DFT-PBE run on Sc₂Ni₂GeTe in #115 finished: atomic volume = 18.0 Å3/atom
r2SCAN+U run on NaCo₂O₄ in #2 finished: atomic volume = 10.8 Å3/atom
r2SCAN+U run on spinel CoCr₂O₄ in #227 finished: atomic volume = 10.4 Å3/atom [observed: volume 10.34 Å³/atom (diffraction)]
DFT-r2SCAN run on BaY₂O₄ in #227 finished: atomic volume = 17.6 Å3/atom